DFT results

Fe3Ga2, film with its surfaces parallel to the (10-11) planes, about 8 Å thick by r2SCAN (remark: doubtful) -> work function Φ 4.53 eV
Cu2InSeS2 (space group No. 9), (010) face, 17.4 Å film by r2SCAN -> N(E) within ~0.2 eV of EF 0.562 states/eV per atom
Ag5Cu2 (space group No. 139) by EAM (force field) -> VRH shear modulus G 32.07 GPa, modulus of elasticity (Hill average) 87.78 GPa, elastic stiffness coefficient c11 156.1 GPa, elastic stiffness coefficient c12 73.95 GPa, elastic stiffness coefficient c13 103.1 GPa, elastic stiffness coefficient c33 129.3 GPa
NaCd2InS4 (space group I-42m) by r²SCAN+SOC -> electron effective mass m* 0.21 m_e
La3AgO6 (space group No. 10), Lu replacing La (Lu_La) (6-fold site), 1 in 12 by r²SCAN+D3(BJ) -> substitution energy 0.10 eV
In3GaPSb3 (space group R3m) by PBEsol -> volume 30.7 Å³/atom
ordered Cd0.5Hg0.5Te (space group No. 14), two-dimensional (2D) nanosheet, 3 layers by rVV10 -> mh* (harmonic average over directions) 0.256 m_e
Co4NiPd3 (space group No. 187) by EAM (force field) -> θD from elastic constants 326.6 K
WGa4 (space group Im-3m), neutral W vacancy, 40-atom cell by r²SCAN+D3(BJ)-ATM -> calculated occupied-unoccupied gap 0.000 eV
RuCo5Ni (space group No. 160), (11-20) face, 5.0 Å film by PBEsol -> surface energy γ 2.80 J m-2
Zr3TiWSi3 (space group No. 188), Nb replacing Ti (Nb_Ti), 1 in 4 by PBEsol -> substitution energy 0.18 eV
Pd5Ag3 (space group No. 69) by TM -> N(E) within ~0.2 eV of EF 0.759 states/eV per atom
Ti2Rh9Zn (space group No. 123), neutral Ti monovacancy (V_Ti), 48-atom cell by HISS -> N(E) within ~0.4 eV of EF 0.560 states/eV per atom
NbFe4Rh (space group No. 216), Mn replacing Nb (Mn_Nb), 1 in 4 by PET-OMat-S (machine-learned potential) -> substitution energy 1.34 eV
Ni5Si (space group No. 65), neutral Ni monovacancy (V_Ni) (site 3 of 3), 36-atom cell by r2SCAN (remark: doubtful) -> net spin magnetization integrated over the cell 10.38 μ_B
RuPtNi2Al4 (space group P4mm), (110) surface, 10.6 Å film by HSE06 -> calculated band-gap energy 0.00 eV
SrPd2P4, film with its surfaces parallel to the (100) planes, about 10 Å thick (on the ordered crystal's own axes) by vdW-DF-cx -> work function Φ 4.35 eV
MgCd2S3, film with its surfaces parallel to the (10-10) planes, about 10 Å thick ({211} on the underlying cubic axes), with Hg for the outermost Cd by PBEsol -> IP 5.45 eV
In3Ga4AlP8 (space group Pm), neutral Ga-on-In antisite (site 1 of 3), 32-atom cell by r2SCAN -> avg. 1NN radial relaxation around the defect (+ outward, − inward) -0.132 Å, maximum displacement of a host atom from its unrelaxed position 0.138 Å
potassium iododichloride (space group No. 15), (001) face, 13.0 Å film by r²SCAN+D3(BJ)-ATM+SOC -> surface energy γ 0.13 J m-2
Y6AsSe5 (space group No. 12), N replacing Se (N_Se) (site 2 of 3), 1 in 15 by HSE06 -> substitution energy 0.92 eV
CuMnZrS4 (space group Imma), N substituting for S (next to 1 Cu, 1 Mn and 2 Zr), 1 in 16 by r2SCAN -> substitution energy 1.40 eV
tungsten diphosphide (space group No. 12), (010) face, 6.3 Å film by r2SCAN -> calculated band-gap energy 0.00 eV [measured: bulk WP2 (Cmc21): band gap = 0 eV (a metal, no gap)]
SrMgPdAg (space group No. 160) by SevenNet-l3i5 (machine-learned potential) -> elastic stiffness coefficient c44 12.16 GPa, Voigt-Reuss-Hill Poisson ratio ν_VRH 0.296, polycrystalline longitudinal sound velocity 3.243 km/s, polycrystalline transverse sound velocity 1.745 km/s, θD from elastic constants 197.6 K
scandium(III) bromide, two-dimensional (2D) nanosheet by HSE06 -> IP 8.13 eV
Fe2CoNi3 (space group No. 164), (11-20) face, 3.7 Å film by r2SCAN -> surface energy γ 2.37 J m-2
lithium metastannate (space group No. 36), (100) face, 10.1 Å film by HSE06@PBE -> CBM depth below vacuum 3.54 eV
Ta6AlGe (space group No. 200) by PBEsol -> N(E) within ~0.4 eV of EF 1.053 states/eV per atom
RbCrSe2 (space group No. 164) by rSCAN -> calculated band-gap energy 1.08 eV
RbGeBr2I (space group No. 11), neutral I monovacancy (V_I), 30-atom cell by DD-r²SCANH (remark: doubtful) -> calculated largest eigenvalue gap in the neighborhood of the Fermi level 2.664 eV
B4AsP3 (space group No. 215) by GW (G0W0 from HSE06) -> median energy of optical transitions 7.176 eV
ZrTiNb2N4 (space group P3m1), neutral N vacancy (next to 3 Nb and 3 Zr), 32-atom cell by PBEsol -> N(E) within ~0.4 eV of EF 0.367 states/eV per atom